Ce2Ir3PdSi4 (P-4m2, #115), external pressure of 2.5 GPa
functional: r²SCAN
net magnetization: 0.14 μ_B/atom

Sn2NiF6 (Cmce, #64)
functional: PBE+U
net magnetization: 0.22 μ_B/atom

Mn2AuCuN (P4/mmm)
functional: PBEsol
net magnetization: 0.00 μ_B/atom

RePd5Ge (P4/mmm, #123), in the RePd5Si lattice
functional: PBEsol
net magnetization: 0.15 μ_B/atom

Cr2PdTe6 (P-31m, #162), external pressure of 8 GPa
functional: LDA
net magnetization: 0.53 μ_B/atom

MgMnRh2 (Fm-3m)
functional: LAK
remark: not the ground state
net magnetization: 1.12 μ_B/atom

Cs4CrSe4 (I-42m, #121)
functional: HSE06
net magnetization: 0.22 μ_B/atom

hcp nickel, under uniaxial strain of -1.5% in the [0001] direction
functional: WC
net magnetization: 0.62 μ_B/atom
measured: unstrained Ni (fcc, Fm-3m): saturation moment per atom 0.604 μB (0 K)

MnCo3Pd2Ni2 (P-4m2, #115)
functional: HSE12s
net magnetization: 1.53 μ_B/atom

FeIrPdGa (F-43m)
functional: TM
remark: doubtful
net magnetization: 0.87 μ_B/atom

beta-NiMn, under uniaxial strain of -1% in the [001] direction
functional: PBEsol+SOC
net magnetization: 2.14 μ_B/atom

Cr2NiAu (P4/mmm), +2.4% uniaxial strain along [110], other dimensions held
functional: HSE06
net magnetization: 0.24 μ_B/atom

L10 iron platinum, shear strain of +4.5% between the [110] and [001] directions
functional: r²SCAN+SOC
net magnetization: 1.76 μ_B/atom
measured: unstrained FePt (P4/mmm): net moment 1.7 μB/atom

ZrCoPtAl (F-43m, #216)
functional: BLYP
net magnetization: 0.38 μ_B/atom

cubic Laves phase uranium dialuminide, under uniaxial strain of +2% in the [001] direction
functional: PBEsol+SOC
net magnetization: 0.67 μ_B/atom

CoIr2Ge4 (C2/m, #12)
functional: r²SCAN
net magnetization: 0.08 μ_B/atom

Ni3In (Pm-3m), +1.8% shear strain between [110] and [001]
functional: WC
net magnetization: 0.13 μ_B/atom

BiTiF6 (R-3, #148)
functional: PBEsol
net magnetization: 0.12 μ_B/atom

Ta2VSnSe8 (P3m1, #156), under uniaxial strain of -3% in the [11-20] direction
functional: r²SCAN+rVV10
net magnetization: 0.10 μ_B/atom

Rh2MnIn (P4/mmm), spins parallel
functional: PBEsol+SOC
net magnetization: 1.08 μ_B/atom

Nd2FeIrO6 (P4/mmm, #123)
functional: PBEsol
net magnetization: 1.01 μ_B/atom

MnSbS2Br (C2/m, #12)
functional: LDA
net magnetization: 1.00 μ_B/atom

B20 manganese monosilicide (P213, #198), under uniaxial strain of +1% in the [001] direction
functional: EV93
net magnetization: 0.50 μ_B/atom
measured: MnSi (P213): net moment 0.2 μB/atom (at 5 K, from the saturated magnetisation, on a single crystal)

orthorhombic lutetium nickelate, shear strain of +2.25% between the [010] and [100] directions
functional: HSE06
net magnetization: 0.20 μ_B/atom